Calculations on In2S3 (indium sulphide) (space group Ia-3) with r2SCAN+rVV10 yield a volume of 22.8 Å³/atom. In the lab, In2S3 (R-3c) shows a volume of 21.83 Å³/atom (diffraction).
With r²SCAN, we obtain for ThCuKSe3 (space group Cmcm) (gap: HSE06, wavelength: 589, thickness: 500) a theoretical Kane energy of the transition across the least direct gap of 0.03 eV.
Calculations on K6Au3S2 (space group Immm) with r²SCAN yield a volume of 31.1 Å³/atom.
Calculations on Ru2FeHf (space group Fm-3m) with r²SCAN yield a magnetic moment of 1.07 μB/atom.
Calculations on scrutinyite-type stannic oxide with r²SCAN yield a mean lattice thermal conductivity with one isotope of each element at 300 K by the Boltzmann equation in r2SCAN of 28.65 W/(m K) and a share of the heat-carrying phonons' scattering that is by four-phonon collisions at 300 K by the Boltzmann equation in r2SCAN of 2 %.
Calculations on nitronium nitrate (N2O5) (space group P63/mmc) with HSE06 yield a theoretical least direct gap of 3.26 eV.
With r2SCAN+rVV10, we obtain for NbPbSe2 (space group P-6m2) a volume of 24.2 Å³/atom.
Calculations on NbZnAl2 (space group P4/mmm) with r²SCAN yield a magnetic moment of 0.00 μB/atom.
With HSE06, we obtain for Cu4CaSrO4 (space group I-4m2) a theoretical band gap of 2.86 eV.
Calculations on TlPt2Y2 (space group P4/mbm) with r²SCAN yield a volume of 22.2 Å³/atom.
Calculations on ThOF (space group F-43m) with r2SCAN+rVV10 (remark: the magnetic order is undecided) yield a magnetic moment of 0.22 μB/atom.
With r²SCAN, we obtain for YNiSi (space group P63/mmc) a share of sunlight that a flat surface absorbs of 37 %, a plasmonic quality −ε1/ε2 at 633 nm of 0.58, a reflectance at 633 nm of 64 %, a contrast of the reflectance between polarisations at 633 nm of 17 points and a ratio of the second-greatest to the greatest of the three principal plasma energies of 1.
With r2SCAN+rVV10, we obtain for Na2Te5 (space group P-1) (remark: without LO-TO splitting) a highest zone-center phonon of 167 cm-1.
Calculations on HgCs3AsS (space group P6_3mc) with r2SCAN+rVV10 yield a formation energy of -0.73 eV/atom.
With r²SCAN, we obtain for TcZr6As2 (space group P-62m) a magnetic moment of 0.00 μB/atom.
With r²SCAN, we obtain for BaHI (barium hydride iodide) (space group P4/nmm) a highest vibration at Γ, without the longitudinal shift of 811 cm⁻¹, a frequency of the strongest infrared line of 666 cm⁻¹, a share of the strongest infrared line in the strength of all of 69 %, a strength of the strongest infrared line of 2726 km/mol per formula unit and a strength per volume of all the infrared lines of 44.93 km/mol per Å³.
With r2SCAN+rVV10, we obtain for NbS2F2 (space group P-1) a volume of 16.6 Å³/atom.
With r²SCAN, we obtain for Ba3O4 (space group Imm2) a density of 5.61 g/cm³, an energy above competing phases of 17 meV/atom and a cohesive energy of 4.95 eV/atom.
Calculations on ThCr2Si2-type Ir2YSi2 with r2SCAN+rVV10 yield a density of 10.81 g/cm³, an energy above competing phases of -97 meV/atom, a cohesive energy of 7.00 eV/atom and a states at Fermi level of 0.35 per eV per atom.
With r²SCAN, we obtain for LuPtSi (space group Pnma) a width of the hyperbolic range of photon energy of 0.00 eV, a chroma C* of 5, a lightness L* of 72, a redness a* of -2, a yellowness b* of 4 and a least plasma energy over polarisations of 3.51 eV.
Calculations on KHBr2 (space group Pnma) with r2SCAN+rVV10 yield a volume of 28.0 Å³/atom.
Calculations on KNaNb2O6 (sodium potassium niobate) (space group R3) with r2SCAN+rVV10 yield a static dielectric constant of 49.0. When KNaNb2O6 (alloy, Amm2) is measured, the static permittivity is 250 (90% dense, 295 K, impedance analyser at 100 kHz).
Calculations on NbP5O15 (space group P1) with r²SCAN yield an electronic permittivity of 2.87, a lowest optical vibration of 58 cm⁻¹, a highest vibration at Γ, with the longitudinal shift of 1378 cm⁻¹ and a polar coupling factor 1/ε∞ − 1/ε0 of 0.228.
Calculations on NbS (niobium(II) sulfide) (space group R-3m) with r²SCAN yield a formation energy of -0.96 eV/atom.